SnTiZn2O6 (R3)
functional: DFT (LDA)
remark: doubtful: it includes the strain energy of another functional's geometry
formation energy: -2.25 eV atom⁻¹

4H-SnS2 (P63mc), nanosheet, 1-layer
functional: GLLB-SC
calculated min. direct gap: 3.064 eV
lab value: bulk SnS2 (CdI2 type, P-3m1): smallest direct gap = 2.88 eV (single crystal, forbidden direct transitions, optical absorption)

orthorhombic GeSe, nanosheet, 1-layer
functional: DFT (LDA)
electron affinity: 3.69 eV
lab value: GeSe (Pnma): electron affinity = 4.27 eV (ionisation energy less the band gap)

(100) ordered Sc0.6In0.4N surface (C2/m), film thickness 9.2 Å
functional: DFT-PBEsol
surface energy σ: 2.46 J/m2

PdNiGe (P4/nmm), (001) surface, 12.4 Å film
functional: DFT-PBEsol
mean NN distance: 2.418 Å
distance between the top and bottom atomic planes of the slab: 10.30 Å
shortest interatomic distance: 2.355 Å

Sb2Te3 (Pnma), nanosheet, N = 2 layers
functional: PBE+D3(BJ)
mean NN distance: 2.903 Å
vertical distance between the top and bottom atoms: 12.78 Å
avg. interlayer spacing: 6.785 Å

(10-10) 4H-SiC surface (P63mc), H-capped slab of thickness 8.0 Å
functional: DFT (LDA)
nucleus-to-nucleus film thickness excluding hydrogen atoms: 7.048 Å
minimum pair distance r_min (H atoms omitted): 1.865 Å

rhombohedral CsGeBr3 (R3m)
functional: DFT-PBEsol
a: 7.754 Å
unit cell dimension c: 9.598 Å
lab value: a = 7.905, c = 9.976 Å (powder X-ray diffraction)

(001) rutile SnO2 surface, film thickness 6.4 Å
functional: revTPSS
calculated min. direct gap: 1.017 eV
lab value: SnO2 (P42/mnm): band gap = 3.6 eV (n-type)

FeSe (P4/nmm)
functional: DFT-PBEsol
remark: doubtful
electronic density of states near the Fermi level (within about 0.2 eV): 0.753 states/eV per atom
average electron speed at the Fermi level: 2.517 10⁵ m/s

(100) W2Nb surface (I4/mmm), film thickness 4.8 Å
functional: PET-OMAD-S (machine-learned potential)
surface energy σ: 3.65 J/m2

In3Al2GaP3As3 (Cm), (010) surface, 12.3 Å film
functional: DFT-r2SCAN
electron affinity: 4.03 eV

Al3Ga2InP6 (Cm), Sn_Ga defect (site 2 of 2), 1-in-6 replacement
functional: PBE+D3(BJ)
remark: doubtful: it includes the strain energy of another functional's geometry
ΔE_sub: 1.47 eV

hexagonal graphite (C), nanosheet, N = 5 layers
functional: rev-vdW-DF2
remark: doubtful
cleavage energy: 0.39 J/m2

Hg2STe (R3m), P substituting for S, 1 in 7
functional: DFT-r2SCAN
a: 4.387 Å
unit cell dimension c: 21.97 Å
average nearest-neighbor distance at the 4-coordinate dopant site: 2.476 Å
volume change per atom: -0.802 %

AuSrSi3 (I4mm), Zn_Au defect, 1-in-5 replacement
functional: DFT-r2SCAN
electronic density of states near the Fermi level (within about 0.4 eV): 0.235 states/eV per atom